| formula | space group | case | functional | result | observed |
|---|---|---|---|---|---|
| TiBeC | P-6m2 | - | r2SCAN | V/N 9 Å³ per atom | - |
| monoclinic Li3 O13 V6 | Cm | - | r2SCAN+U | V/N 11 Å³ per atom | Li3 O13 V6 (C2/m): volume = 10.53 Å³/atom (295 K, diffraction) |
| tetragonal Ba3 Br1 Mn2 O5 | P4/mmm | - | r2SCAN+rVV10 | crystallographic density Dx 5.78 g/cm^3; E_compound − E_competing phases -22 meV atom⁻¹; cohesive energy (E_coh) 5.29 eV/atom; DOS at the Fermi level 0.07 per eV per atom | - |
| Hf5NiIr4 | Cmcm | - | r2SCAN | crystallographic density Dx 16.26 g/cm^3; E_compound − E_competing phases 15 meV atom⁻¹; cohesive energy (E_coh) 7.42 eV/atom; DOS at the Fermi level 0.41 per eV per atom | - |
| orthorhombic Bi1 Cl2 Sb3 | Pnma | - | HSEsol | V/N 32 Å³ per atom | - |
| YPd2B2C | I4/mmm | - | r2SCAN | crystallographic density Dx 7.33 g/cm^3; cohesive energy (E_coh) 5.94 eV/atom; DOS at the Fermi level 0.47 per eV per atom | - |
| LaBr3 | R-3 | - | HSE06 | calculated band-gap energy 5.2 eV | LaBr3 (P63/m): band gap = 5.9 eV |
| Ca2CdAs2 | Cmc21 | - | r2SCAN | net magnetization 0.0 μB per atom | - |
| BeCr2O7 | I41 | - | r2SCAN+U | crystallographic density Dx 1.38 g/cm^3; E_compound − E_competing phases 82 meV atom⁻¹ | - |
| Ba2SrI3Br3 | P-6 | - | r2SCAN+rVV10 | crystallographic density Dx 5.10 g/cm^3; cohesive energy (E_coh) 3.99 eV/atom | - |
| orthorhombic Li1 O4 Si1 Y1 | Pnma | - | HSE06 | net magnetization 0.0 μB per atom | - |
| orthorhombic Ti3Sn | - | treated as non-magnetic | PBE | V/N 18 Å³ per atom | - |
| hexagonal B2 Nb2 Sn1 | P-6m2 | - | PBE | net magnetization 0.0 μB per atom | - |
| AgScS2 | P3m1 | - | r2SCAN | net magnetization 0.0 μB per atom | - |
| spinel CoCr2O4 | - | - | PBE | enthalpy of formation -1.7 eV/atom | formation enthalpy = -1430 kJ/mol (298 K, thermochemical tables) |
| orthorhombic Ac1 Br7 Sn2 | Cmc21 | - | HSE06 | calculated minimum vertical gap between the valence and conduction bands 3.86 eV | - |